HSE06+D3(BJ) predicts that NbSn₂S₆ (C2/m) (uniaxial strain ∥ [001]: -1.5%) has a theoretical electronic band gap of 0.00 eV.

DFT (LDA) predicts that Ni₂CuSn (Fm3̄m) has an atomic volume of 12.4 A^3/atom. In experiments on Ni2CuSn (Fm-3m), the volume is 13.05 Å³/atom (diffraction).

DFT-PBEsol predicts that In2Al3PAs4 (Imm2) (+1% biaxial strain in the (001) plane) has a wavenumber of the lowest-lying optical phonon at the Brillouin zone centre (negative if imaginary) of 48.25 cm^-1.

DFT-PBEsol predicts that Au3In (Pmmn) (+0.75% biaxial strain in the (001) plane) has an atomic volume of 18.0 A^3/atom. As measured, unstrained Au3In (Pmmn) has a volume of 17.98 Å³/atom (diffraction).

PBEsol+SOC gives Hf2Co3NiSi4 (C222) a density of states N(E) averaged over approximately EF ± 0.2 eV of 0.610 states/eV per atom.

mBEEF gives C₆H₂F₄O₂ (P2₁/c) (pressure: 1 GPa) a theoretical electronic band gap of 3.51 eV.

DFT-PBEsol gives MnCu₄Al₅ (P4/mmm) (biaxial ε∥ = -2.25%, (100) plane) an atomic volume of 12.6 A^3/atom.

DFT-HSE06 predicts that In₃AlP₄ (R3̄m) (uniaxial strain ∥ [0001]: +1.5%) has a theoretical electronic band gap of 0.00 eV. When In3AlP4 (alloy, P63mc) is measured, the band gap is 2.05 eV (nanostructure, 300 K, cathodoluminescence).

mBJ predicts that CsRbH₂Cl₄ (I422) (pressure: 0.5 GPa) has a theoretical electronic band gap of 7.93 eV.

DFT (LDA) predicts that CsKCa2Bi2 (P4mm) (remark: doubtful) has a hole effective mass mh* harmonically averaged over directions of 2.670 m_e.

BEEF-vdW gives Pt₁₀SnPb (Pmmm) a density of states N(E) averaged over approximately EF ± 0.4 eV of 0.896 states/eV per atom.

SCAN predicts that TiNiCu₂ (P2₁/m) (remark: doubtful: it includes the strain energy of another functional's geometry) has a heat of formation of -0.17 eV/atom.

DFT-PBEsol predicts that Ta7Si (I4/mmm) has an atomic volume of 17.2 A^3/atom.

PBEsol+SOC predicts that CoNi (Pm3̄m) has a theoretical electronic band gap of 0.00 eV.

DFT (LDA) gives CaGe2P2 (R-3m) (+1.6% biaxial strain in the (0001) plane) a theoretical electronic band gap of 0.00 eV.

PET-OMAD-S (machine-learned potential) gives HgCN₂ (mercury(II) cyanamide) (R3̄m) an elastic stiffness coefficient c11 of 73.15 GPa, an elastic stiffness coefficient c12 of 88.61 GPa, an elastic stiffness coefficient c13 of 69.60 GPa, an elastic stiffness coefficient c33 of 191.1 GPa and an elastic stiffness coefficient c44 of -3.62 GPa.

PET-MAD-S 1.6 (machine-learned potential) predicts that AuCu₂Li (I4̄m2) (remark: without LO-TO splitting) has a highest Γ-point phonon frequency of 403 cm^-1.

B3PW91 gives BiAs₇S₁₂ (Pm) (biaxial ε∥ = -1.6%, (010) plane) a theoretical smallest valence-to-conduction band gap at the same k-point of 2.071 eV.

PBEsol+DMFT predicts that Os3Pd4 (C2/m) has a maximum long-time d-shell magnetic moment in the paramagnetic phase of 0.033 μ_B, a largest instantaneous d-shell magnetic moment of 0.811 μ_B and a mass enhancement m*/m of 1.030.

DFT-HSE06 predicts that HgInN₃O₆ (R3) has an average electron effective mass of 0.46 m_e.

HSEsol gives TiIr₇ (Fm3̄m) a density of states N(E) averaged over approximately EF ± 0.2 eV of 0.410 states/eV per atom.

SCAN+rVV10 gives MnGeO₂ (Cmc2₁) (biaxial ε∥ = +2%, (010) plane) a maximum site-projected spin moment of 4.393 μ_B.

DFT-r2SCAN gives S (sulphur) (Pm3̄m) (remark: doubtful) a mean Fermi velocity ⟨vF⟩ of 15.56 10⁵ m/s.

optB88-vdW predicts that Nb₃Mn₅Co₃Zn (P3m1) (uniaxial strain ∥ [0001]: +1.5%) has a density of states N(E) averaged over approximately EF ± 0.4 eV of 1.192 states/eV per atom, a spin polarisation of the electronic states near the Fermi level of -3.47 % and a maximum site-projected spin moment of 0.693 μ_B.